Computed values

r2SCAN+rVV10 run on A15 Cr3Si, Na_Cr, 1 of 24 replaced (remark: doubtful) finished: density of states within about 0.4 eV of the Fermi level = 0.640 states/eV per atom, spin polarisation near the Fermi level = 3.49 %, net spin moment of the cell = 1.202 μB, largest spin moment on one atom = 1.671 μB
r²SCAN run on Pt2AgTe3 in No. 164 finished: density of states within about 0.4 eV of the Fermi level = 0.290 states/eV per atom
r²SCAN run on Sc4IrBi2 in No. 140 finished: density of states within about 0.4 eV of the Fermi level = 0.652 states/eV per atom
r2SCAN+rVV10 run on La2Ir3NiP4 in No. 115, P_Ni⁰, supercell size: 40 atoms finished: density of states within about 0.4 eV of the Fermi level = 0.397 states/eV per atom
GGA-PBEsol run on Pu2TaRh9 in No. 164 (remark: doubtful: a missing or small moment may come from starting with too little spin, or none) finished: density of states within about 0.4 eV of the Fermi level = 2.622 states/eV per atom, energy of mixing from PuRh3 and TaRh3 in the Pm-3m structure = 14.54 meV/atom
optB86b-vdW run on SnGe6Si in No. 8, v_Si⁰ (next to 4 Ge), supercell size: 48 atoms (remark: doubtful: a label or description may not fit the structure that was computed) finished: density of states within about 0.4 eV of the Fermi level = 0.148 states/eV per atom
HSE run on BeCuSeTe in No. 9 finished: density of states within about 0.4 eV of the Fermi level = 0.435 states/eV per atom
AM05 run on HfZr2NbN4 in No. 123 finished: density of states within about 0.4 eV of the Fermi level = 0.332 states/eV per atom
GGA-PBEsol run on MgV2O4 in No. 74 finished: density of states within about 0.4 eV of the Fermi level = 0.462 states/eV per atom, spin polarisation near the Fermi level = 80.26 %, largest spin moment on one atom = 1.739 μB; vs lab value: MgV2O4 (tetragonally distorted spinel, I-4m2): ordered moment 0.47 μB (for V, neutron diffraction)
GGA-PBEsol run on BaIr2PdGa4 in No. 166 (remark: doubtful) finished: density of states within about 0.4 eV of the Fermi level = 0.370 states/eV per atom
GGA-PBEsol run on Co4InSe8 in No. 216, v_Se⁰ (4-fold site), supercell size: 26 atoms finished: density of states within about 0.4 eV of the Fermi level = 0.647 states/eV per atom
r²SCAN run on YSc5SiSe3S2 in No. 8 finished: density of states within about 0.4 eV of the Fermi level = 0.441 states/eV per atom